formula & symmetry & case & theory & remark & result & measured \\
\hline
CdHg2Mg2S5 & I-4m2 & - & HSEsol & - & calculated band gap 1.92 eV & - \\
Fe7Co & Im-3m & - & DFT (r2SCAN) & - & density of states within about 0.4 eV of the Fermi level 0.578 states/eV per atom; spin polarisation near the Fermi level -51.37 %; largest spin moment on one atom 2.800 μB & - \\
ordered Sn0.5Si0.5O2 (010) & Cmmm & 12.7 Å thick film & DFT (LDA) & - & mean distance to the nearest neighbour 1.831 Å; distance between the film's outermost nuclei 11.99 Å; shortest distance between two atoms 1.731 Å & - \\
ordered In0.5Ga1.5O3 & R3 & - & PBE+D3 & - & calculated band gap 2.40 eV & In0.5Ga1.5O3 (alloy, monoclinic beta-Ga2O3 type (dominant), C2/m): band gap 4.55 eV (film) \\
Al3InN4 & Pm-3m & neutral N vacancy (next to 6 Al), 32-atom cell, from the pure elements & revPBE+D3(BJ) & doubtful: it includes the strain energy of another functional's geometry & defect formation energy 5.85 eV & - \\
CdMg2O4Zn & Amm2 & substitutional Al on the Zn site (Al_Zn), sublattice concentration 1/4 & DFT (PBEsol) & - & lattice constant a 3.315 Å; lattice constant b 7.915 Å; lattice constant c 8.197 Å; mean distance from the doped site to its 4 nearest neighbours 1.818 Å; change in volume per atom -0.282 % & - \\
BaO5PbS & Cm & - & DFT (PBE) & - & volume 17.8 Å³ per atom & - \\
AgInNi (11-20) & P3m1 & 8.9 Å thick film & DFT (LDA) & - & work function 4.59 eV & - \\
AlGaIn2O6 & Cm & - & DFT (PBEsol) & - & lattice constant a 12.93 Å; lattice constant b 3.202 Å; lattice constant c 5.971 Å & - \\
ε-InSe & P-6m2 & sheet, 2 layers & HSE06@PBE & - & ionization potential 5.99 eV & - \\
1T-hafnium diselenide & P-3m1 & two-dimensional structure, 3-layer-thick film & DFT (PBE) & - & calculated smallest direct gap 1.391 eV & bulk HfSe2 (1T, P-3m1): smallest direct gap 2.02 eV (reflectivity) \\
Al2CoRh & P4/mmm & substitutional Ni on the Rh site (Ni_Rh), sublattice concentration 1/8 & DFT (PBE) & - & density of states within about 0.4 eV of the Fermi level 0.425 states/eV per atom; spin polarisation near the Fermi level 10.73 %; largest spin moment on one atom 0.279 μB & - \\
VGe2 & P6222 & (0001) surface, 4.4 Å film & DFT (PBEsol) & - & mean distance to the nearest neighbour 2.501 Å; distance between the film's outermost nuclei 2.467 Å; shortest distance between two atoms 2.501 Å & - \\
CdO (cadmium oxide) & - & two-dimensional structure & hybrid DFT (HSE06) & - & electron affinity 3.83 eV & - \\
Rb4S4V & P-43m & neutral vanadium vacancy (Vac_V), 36-atom supercell, referenced to the pure elements & DFT (PBE) & - & defect formation energy 1.49 eV & - \\
orthorhombic ClNaO4 & Cmcm & neutral Cl vacancy (V_Cl), supercell of 36 atoms & DFT (PBE) & - & net spin moment of the cell 3 μB; largest spin moment on one atom 0.502 μB & - \\
GaIn5P6 & Pm & - & GW (G₀W₀@PBEsol) & - & calculated band gap 1.33 eV & - \\
GeO6Si2 & C2 & - & MACE-MPA-0 (machine-learned potential) & - & energy of mixing from SiO2 and GeO2 in the P3221 structure 8.073 meV/atom & - \\
AuBiSr (11-20) & P6_3/mmc & 9.8 Å thick film & PW91 & doubtful: it includes the strain energy of another functional's geometry & surface energy 0.54 J/m² & - \\
CoCuFe2 (110) & Pmmm & 8.0 Å thick film & DFT (LDA) & - & largest spin moment on one atom 2.478 μB & - \\
rhombohedral perovskite AlBiO3 (11-20) & - & 5.4 Å thick film & DFT (r2SCAN) & doubtful: it includes the strain energy of another functional's geometry & surface energy 0.70 J/m² & - \\
NbSi2 & P3212 & neutral Nb-on-Si antisite, 27-atom cell, Nb-rich & DFT (r2SCAN) & - & defect formation energy 1.23 eV & - \\
N3TiZr2 & P-3m1 & - & DFT (PBE) & - & density of states within about 0.2 eV of the Fermi level 0.343 states/eV per atom & - \\
alpha-tungsten disilicide (001) & - & 7.8 Å thick film & DFT (r2SCAN) & doubtful: it includes the strain energy of another functional's geometry & surface energy 2.59 J/m² & - \\